r²SCAN+D4 run on diantimony tritelluride (Sb2Te3) (space group C2/m, No. 12) finished: ΔHf = -0.09 eV/atom [expt.: Sb2Te3 (rhombohedral, R-3m): formation enthalpy = -56.5 kJ/mol (298 K)]
r²SCAN run on UPu6O12 (space group R-3) finished: ρ = 10.87 g/cc, energy above the convex hull of competing phases = -33 meV atom⁻¹, cohesive energy = 6.68 eV/atom, D(EF) = 0.90 per eV per atom
r²SCAN run on Sc6OsO12 (space group R-3) finished: ρ = 5.04 g/cc, energy above the convex hull of competing phases = 0 meV atom⁻¹, cohesive energy = 6.76 eV/atom
r²SCAN run on Nb2BN (space group Cmcm) finished: ρ = 7.92 g/cc, energy above the convex hull of competing phases = 33 meV atom⁻¹, cohesive energy = 7.02 eV/atom, D(EF) = 0.26 per eV per atom [expt.: density = 7.85 g/cm³ (orthorhombic, powder, X-ray density, nitrogen-deficient Nb2BN(1-x), X-ray diffraction)]
HSE run on Bi12SnO20 (space group I23, No. 197) finished: calculated Eg^dir = 3.97 eV, calculated band gap in the presence of spin-orbit coupling = 3.22 eV [expt.: band gap = 2.86 eV (powder, 295 K, diffuse reflectance)]
r²SCAN run on Ag8Zn3Sc4ZrF28 (space group P1, No. 1) finished: magnetization M = 0.00 μB per atom
r²SCAN+U run on GdFeO3-type TbVO3 finished: energy to create one oxygen vacancy on a crystal facet = 5.68 eV
HSE run on InGaSnO5 (space group P2/m, No. 10) finished: calculated energy band gap = 3.32 eV
r²SCAN run on Ni2PdTe4 (space group Fd-3m, No. 227) (remark: with most of the surface rearranged) finished: degree of elongation of the equilibrium particle shape = 1, Wulff shape flatness = 1, mean specific surface energy of the Wulff polyhedron = 0.489 J m-2, ΔEf (5 nm particle) = -0.181 eV/atom, Wulff shape sphericity Ψ = 0.97
r²SCAN run on Pt2Bi3 (space group P6_3/mmc, No. 194) finished: magnetization M = 0.00 μB per atom
HSE run on Na2ZrTeO6 (space group R-3, No. 148) finished: calculated Eg^dir = 4.73 eV, calculated band gap in the presence of spin-orbit coupling = 4.62 eV
r²SCAN+rVV10 run on Na2ZnGe3 (space group Cm, No. 8) finished: modulus of rigidity (G) = 27 GPa, elastic modulus (E) = 67 GPa
r²SCAN run on BaIr2O6 (space group R3, No. 146) finished: magnetization M = 0.00 μB per atom
r²SCAN run on SrPrScO4 (space group P212121), (110) surface finished: surface energy = 1.13 J m-2
r²SCAN+rVV10 run on HgCd2Te3(13-3) slab (space group Cc, No. 9) finished: surface energy = 0.33 J m-2
r²SCAN run on Sc5N4 (space group R-3m, No. 166) finished: mean atomic volume = 12.9 Å³/atom
r²SCAN run on Ba2Zr3WF20 (space group P1, No. 1) finished: mean atomic volume = 15.2 Å³/atom
r²SCAN run on AgMgGaTe3 (space group Cm) finished: ρ = 5.08 g/cc, energy above the convex hull of competing phases = 29 meV atom⁻¹, cohesive energy = 2.92 eV/atom
HSE run on Sc7Ru2Te2 (space group Imm2, No. 44) finished: calculated energy band gap = 0.00 eV
HSE run on chalcopyrite zinc germanium diarsenide finished: calculated energy band gap = 1.12 eV [expt.: band gap = 1.15 eV]
r²SCAN run on ThMgPb(112) slab (space group I4/mmm, No. 139) (remark: on (112), with the saddle 0.07 eV below the gas) finished: DFT-r2SCAN reaction barrier for NH3 dissociation starting from the free molecule and clean surface = 0.00 eV
HSE run on Sr2ZnAsN (space group P21/m) finished: calculated Eg^dir = 1.54 eV, calculated band gap in the presence of spin-orbit coupling = 1.50 eV
r²SCAN run on La3Ni4Si4 (space group Immm), (017) surface, no spin finished: E_vac − EF = 3.48 eV
HSE run on ordered Mg0.25Zn0.75O (space group Pm-3m, No. 221) finished: calculated Eg^dir = 4.29 eV [expt.: Mg0.25Zn0.75O (alloy, wurtzite, P63mc): band gap = 3.8 eV (film, 300 K, optical absorption)]
r²SCAN run on Hf5IrSb2 (space group I4/mcm) finished: ΔHf = -0.67 eV/atom
r²SCAN run on molybdenum borosilicide (Mo5SiB2) (space group I4/mcm, No. 140) finished: modulus of rigidity (G) = 156 GPa, elastic modulus (E) = 395 GPa [expt.: shear modulus = 151 GPa (single crystal, isotropic average of single-crystal elastic constants), Young's modulus = 390.3 GPa (nanoindentation)]
r²SCANh run on Cu4ScAl3(SO4)8 (space group C2/m, No. 12) finished: ρ = 3.07 g/cc, energy above the convex hull of competing phases = 48 meV atom⁻¹
RPBE run on MnNi7As2(116) slab (space group I4/mmm, No. 139), slab: large finished: adsorption energy of atomic hydrogen at the GGA-RPBE level = -0.60 eV, adsorption energy of atomic nitrogen at the GGA-RPBE level = -0.05 eV, ΔE_H* − ΔE_N* (RPBE) = -0.55 eV
r²SCAN with the RPA's correction run on CaRh4Ge6 (space group I-42m, No. 121) finished: RPA-corrected average energy of a set of vacancies = 1.67 eV
r²SCAN run on Co7Ni3 (space group Amm2, No. 38), chlorine in an interstitial position finished: relaxation volume Ω_rel of an interstitial chlorine atom = 19.9 Å3, difference in total cell magnetic moment (with minus without one interstitial Cl atom) = -0.27 μ_B
r²SCAN run on Sc4N3(01-18) slab (space group R-3m, No. 166) finished: E_vac − EF = 2.50 eV
r²SCAN+rVV10 run on MgTiNi2Sb2 (space group I-42d, No. 122) finished: modulus of rigidity (G) = 74 GPa, elastic modulus (E) = 185 GPa